{"compound": "Ba₂PbRuS₆", "space_group": "P4/mmm", "method": "DFT-r2SCAN", "reflectance at 589 nm [%]": 27.15, "refractive index at 589 nm": 1.771, "extinction coefficient at 589 nm": 1.430, "refractive index at 193 nm": 1.675, "extinction coefficient at 193 nm": 1.525}
{"compound": "In₅Pd", "space_group": "P4/mmm", "system": "under uniaxial strain of -0.75% in the [110] direction", "method": "DFT-HSE06", "calculated band gap [eV]": 0.00}
{"compound": "Cu₃Ti₂", "space_group": "P4/nmm", "system": "[100], [001] shear strain component = +3.38%", "method": "DFT-r2SCAN", "mean distance to the nearest neighbour [Å]": 2.540, "shortest distance from Cu to its first shell of neighbours [Å]": 2.500, "longest distance from Cu to its first shell of neighbours [Å]": 3.118}
{"compound": "AlMg₂N₄Sb", "space_group": "Pmn2₁", "method": "DFT-HSE06", "mean electron effective mass [electron masses]": 0.26}
{"compound": "C9H5N", "space_group": "P-1", "system": "at 1 GPa", "method": "HSE06+D3(BJ)", "calculated band gap [eV]": 3.85}
{"compound": "CrCoPt2", "space_group": "P4/mmm", "system": "+4.5% biaxial strain in the (001) plane", "method": "MACE-MPA-0 (machine-learned potential)", "volume [Å³ per atom]": 14.5, "experiment": "unstrained CrCoPt2 (P4/mmm): volume = 13.66 Å³/atom (diffraction)"}
{"compound": "Ag₂AlH₆Na", "space_group": "Fm3̄m", "method": "MS-B86bl", "formation energy [eV per atom]": 0.45}
{"compound": "Al₅NiRh₄", "space_group": "P4/mmm", "method": "PET-OMat-S (machine-learned potential)", "bulk modulus [GPa]": 182}
{"compound": "CSe2", "space_group": "Pa-3", "system": "at 0.5 GPa", "method": "DFT-r2SCAN", "remark": "doubtful: it includes the strain energy of another functional's geometry", "enthalpy relative to the Cmce structure [meV/atom]": 4.390}
{"compound": "GeS", "space_group": "P21/m", "method": "M06-2X", "calculated band gap [eV]": 2.25, "experiment": "GeS (Pnma): band gap = 1.77 eV (298 K)"}
{"compound": "IrPd₅Si₃", "space_group": "I4̄m2", "method": "r²SCAN+rVV10", "density of states within about 0.2 eV of the Fermi level [states/eV per atom]": 0.310}
{"compound": "SrZnO2", "space_group": "Cmcm", "method": "rigid-ion Morse (force field)", "volume [Å³ per atom]": 13.9, "experiment": "SrZnO2 (Pnma): volume = 13.90 Å³/atom (diffraction)"}
{"compound": "AuCuK₂Te₂", "space_group": "C2/m", "method": "DFT-HSE06", "volume [Å³ per atom]": 37.1}
{"compound": "Ti4InGeN2", "space_group": "P-6m2", "method": "PET-MAD-S 1.6 (machine-learned potential)", "shear modulus (Hill average) [GPa]": 93.99, "Young's modulus (Hill average) [GPa]": 231.6, "elastic constant C11 [GPa]": 252.5, "elastic constant C12 [GPa]": 85.33, "elastic constant C13 [GPa]": 91.85, "elastic constant C33 [GPa]": 254.0}
{"compound": "Cs4Li3AgTi2Te8", "space_group": "C2", "method": "DFT-PBEsol", "hole mass (harmonic mean over directions) [m_e]": 0.721}
{"compound": "CLa₂Mn₂Si₂", "space_group": "C2/m", "method": "PET-OMat-S (machine-learned potential)", "lowest optical phonon at the zone centre (negative if imaginary) [cm⁻¹]": 90.61}
{"compound": "B₂Ga₂P₃Sb", "space_group": "R3m", "system": "(0001) in-plane biaxial strain of +4.5%, no out-of-plane cell relaxation", "method": "DFT-HSE06", "calculated band gap [eV]": 0.87}
{"compound": "Ba3CaRu2S9", "space_group": "P-3m1", "method": "DFT-HSE06", "density of states within about 0.4 eV of the Fermi level [states/eV per atom]": 0.494}
{"compound": "Ge₃PdSr", "space_group": "I4mm", "method": "DFT-r2SCAN", "elastic constant C33 [GPa]": 124.1, "elastic constant C44 [GPa]": 38.62, "Poisson's ratio (Hill average)": 0.316, "longitudinal speed of sound in a polycrystal [km/s]": 4.337, "transverse speed of sound in a polycrystal [km/s]": 2.248, "elastic Debye temperature [K]": 272.9, "experiment": "Debye temperature = 268 K (polycrystal, calorimetric, low-temperature heat capacity)"}
{"compound": "LaFeIrSi2", "space_group": "F222", "system": "F222 order", "method": "DFT-r2SCAN", "density of states within about 0.4 eV of the Fermi level [states/eV per atom]": 0.470, "energy relative to the I-4m2 order [meV/atom]": -4.029}
{"compound": "HLaS", "space_group": "P6̄m2", "system": "under an applied pressure of 3 GPa", "method": "DFT-HSE06", "volume [Å³ per atom]": 17.5}
{"compound": "BaGa₆Ir", "space_group": "P4/mmm", "method": "DFT-r2SCAN", "lattice constant a [Å]": 4.403, "lattice constant c [Å]": 8.272, "density [g/cm³]": 7.746, "mean distance to the nearest neighbour [Å]": 2.671}
{"compound": "AgAlCd₂Te₄", "space_group": "I4̄2m", "method": "AM05", "formation energy [eV per atom]": -0.27}
{"compound": "Br₆K₂NaU", "space_group": "Fm3̄m", "method": "DFT-r2SCAN", "remark": "doubtful", "hole mass (harmonic mean over directions) [m_e]": 7.716}
{"compound": "Co₃Ge₄RuY₂", "space_group": "P4̄m2", "method": "DFT-r2SCAN", "bulk modulus [GPa]": 135}
{"compound": "Sr2Al2Te5", "space_group": "P-3m1", "method": "r²SCAN+D3(BJ)", "density [g/cm³]": 4.578, "mean distance to the nearest neighbour [Å]": 2.802, "lattice constant a [Å]": 4.412, "lattice constant c [Å]": 18.66, "mean distance from the Sr site to its 6 nearest neighbours [Å]": 3.235}
{"compound": "Bi₂Te₃", "space_group": "P3̄m1", "system": "-2% (0001) biaxial strain", "method": "PET-OMAD-S+D3(BJ) (machine-learned potential)", "energy relative to the unstrained cell [meV/atom]": 4.708, "mean in-plane stress, positive in tension [GPa]": -1.114}
{"compound": "Al₈CoIrPt₄", "space_group": "C2/m", "system": "-2.4% (010) biaxial strain", "method": "DFT-r2SCAN", "density of states within about 0.4 eV of the Fermi level [states/eV per atom]": 0.165, "energy relative to the unstrained cell [meV/atom]": 19.31, "mean in-plane stress, positive in tension [GPa]": -9.068}
{"compound": "B20 MnSi", "space_group": "P2₁3", "method": "PBEsol+DMFT", "largest lasting moment of a d shell in the paramagnet [μB]": 0.793, "largest instantaneous moment of a d shell [μB]": 2.033, "mass enhancement of the quasiparticles": 1.982}
{"compound": "Se₂Te₄Ti₃", "space_group": "P3̄m1", "system": "lattice fixed to that of Zr₃Se₂Te₄", "method": "HSE06+D3(BJ)", "density of states within about 0.2 eV of the Fermi level [states/eV per atom]": 0.293}
{"compound": "Ga₄N₇Y₃", "space_group": "R3m", "method": "DFT-PBEsol", "calculated smallest direct gap [eV]": 0.821}
{"compound": "AlGa₆Mg", "space_group": "P4/mmm", "system": "under an applied pressure of 2.5 GPa", "method": "r²SCAN+rVV10", "volume [Å³ per atom]": 16.6}